crystal & symmetry & case & experimental value & functional & result \\
\hline
MgCr$_{2}$SnO$_{6}$ (magnesium chromium tin oxide) & R3, rhombohedral & same cell size and shape as MnCr$_{2}$SnO$_{6}$ & - & r²SCAN+rVV10 & net magnetization 0.6 μB per atom \\
Mg$_{2}$GeSe$_{4}$ & Fd$\bar{3}$m, cubic & at 3 GPa & - & r²SCAN+D3(BJ)-ATM & cell volume per atom 22 Å3/atom \\
CdHfN2 & R-3m & - & - & PBEsol & cell volume per atom 12 Å3/atom \\
intermetallic SrCaCd & P4/nmm, tetragonal & - & - & mBEEF & electronic DOS in a window of about ±0.2 eV centered on the Fermi energy 0.961 states/eV per atom \\
WTi$_{2}$C$_{3}$ (tungsten titanium carbide) & Cm, monoclinic & - & - & optB88-vdW & electronic DOS in a window of about ±0.2 eV centered on the Fermi energy 0.505 states/eV per atom \\
MgPbSSe & P4/mmm, tetragonal & - & - & revTPSS & cell volume per atom 24 Å3/atom \\
thallium(I) sulfide (Tl$_{2}$S) & P$\bar{3}$m1, trigonal & - & volume 28.71 Å³/atom (diffraction) & SCAN+rVV10 & cell volume per atom 30 Å3/atom \\
Y2S2Te & Immm & - & - & SevenNet-l3i5 (machine-learned potential) & cell volume per atom 31 Å3/atom \\
ZnIn2HfO6 & R3 & - & - & r²SCAN+D3(BJ) & cell volume per atom 12 Å3/atom \\
Ca$_{3}$W$_{2}$O$_{9}$ (calcium tungsten oxide) & R$\bar{3}$m, rhombohedral & - & - & HSE06+BSE & binding energy of the lowest Q = 0 exciton 0.567 eV; lowest optically allowed excitonic transition energy 3.335 eV; RI at 589 nm (incl. excitons) 2.280 \\
SiC & Cmmm & +6.75% shear strain between [010] and [100] & - & r²SCAN+D3(BJ) & strain energy 3.088 meV per atom; shear stress τ 1.091 GPa \\
ZrNbTa$_{2}$Ge$_{2}$ (zirconium niobium tantalum germanide) & P4mm, tetragonal & - & - & r²SCAN+SOC & enthalpy of formation -0.5 eV atom⁻¹ \\